Computed values

According to DFT (PBE), AsCa4O3Rb (P-6m2, #187) (-1.6% uniaxial strain parallel to [0001]) (remark: without LO-TO splitting) has a highest zone-center phonon frequency of 475 cm⁻¹. According to r2SCAN+rVV10, MnPtAgGe (F-43m) has a net magnetic moment of 1.09 μB per atom. According to r2SCAN+D3(BJ), ordered Cd0.5Mg0.5SnO3 (R3, #146) (-1.2% biaxial strain parallel to (11-20)) has a hole mass (harmonic mean over directions) of 2.239 m_e. At the r2SCAN meta-GGA level, BiFeO3 (R3c, #161) (ferromagnetic (0001) planes stacked antiferromagnetically) shows a calculated smallest direct gap of 1.925 eV. According to DFT (PBEsol), B3NPAs (Cm) (at 5 GPa) has a longest distance from As to its first shell of neighbours of 2.067 Å and a change in volume of -2.606 %. According to DFT-LDA, ordered Mg0.5Zn0.5O (R-3m, #166) has an energy relative to the Cm structure of -8.25 meV/atom. At the DFT (PBE) level, a 2D sheet of MoSSe (ε_xx = +3.6%, other strain components zero, x ∥ shortest lattice vector) shows a lowest optical phonon at the zone centre (negative if imaginary) of 195.2 cm⁻¹. According to AM05, Ga4Zn (P4/nbm, #125) has a volume of 17.6 Å³ per atom. According to GFN1-xTB (tight binding), Zr2SSe3 (P3m1) (remark: doubtful: it relaxed to a cell whose proportions differ from the given one's by over 8%) has a volume of 23.7 Å³ per atom. At the MACE-MPA-0 (machine-learned potential) level, PbSnZn2 (Pm, #6) (+2% biaxial strain parallel to (001)) (remark: doubtful) shows an energy relative to the unstrained cell of 2.245 meV/atom and a mean in-plane stress, positive in tension of 0.736 GPa. According to r2SCAN meta-GGA, Ir5PdGe2Si (Amm2) has a calculated band gap of 0.00 eV. According to DFT (PBEsol), Pr2O3 (P-3m1) has a density of states within about 0.2 eV of the Fermi level of 2.182 states/eV per atom, a spin polarisation near the Fermi level of 100 % and a largest spin moment on one atom of 1.857 μB. At the DFT (PBEsol) level, ordered Sn1.5Ge0.5SiN4 (Pm, #6) shows a lattice constant a of 8.170 Å, a lattice constant b of 3.173 Å, a lattice constant c of 8.273 Å, a density of 5.233 g/cm³, a mean distance to the nearest neighbour of 1.834 Å and a β of the conventional cell of 118.0 °. According to r2SCAN meta-GGA, O3V2 (Ia-3, #206) has a largest spin moment on one atom of 1.988 μB. Experiment gives it an ordered moment of 0.4 μB (cubic bixbyite, for V, 4 K, neutron powder diffraction). According to r2SCAN0, ordered Ge0.3125Si0.6875 (Pm, #6) (-2% biaxial strain parallel to (010)) has a calculated smallest direct gap of 1.249 eV. According to DFT (PBEsol), cubic CaO3Ru (remark: not the ground state) has a net magnetic moment of 0.34 μB per atom. According to PET-OMAD-S (machine-learned potential), PbBi (C2/m) (+1.6% biaxial strain in the (001) plane, other dimensions held) (remark: doubtful: it relaxed to a cell whose proportions differ from the given one's by over 8%) has an energy relative to the unstrained cell of 5.051 meV/atom and a mean in-plane stress, positive in tension of 1.454 GPa. At the rSCAN level, TaReSe4 (P2/m) shows a density of states within about 0.2 eV of the Fermi level of 0.320 states/eV per atom. According to revPBE, a 2D sheet of GaS2Tl (in-plane ε_xx = ε_yy = +1%) has a calculated band gap of 1.26 eV. At the PBE+D3 level, defect chalcopyrite Ga2S4Zn shows a volume of 20.8 Å³ per atom. At the DFT (PBE) level, Co3Ni2Si10 (C2/m, #12) (-1% uniaxial strain parallel to [001]) shows a volume of 13.0 Å³ per atom. According to DFT (PBEsol), LiPbTiH6 (F-43m) has a net magnetic moment of 0.05 μB per atom. According to r2SCAN meta-GGA, GaK2Mn3O8 (C2/m, #12) has a largest spin moment on one atom of 3.790 μB. At the DFT (PBE) level, Ge4Ni2PdRu (Pm, #6) (+2.25% biaxial strain parallel to (100)) shows a lattice constant a of 5.595 Å, a lattice constant b of 3.355 Å, a lattice constant c of 6.448 Å, a density of 8.442 g/cm³, a mean distance to the nearest neighbour of 2.445 Å and a shortest distance from Ru to its first shell of neighbours of 2.399 Å.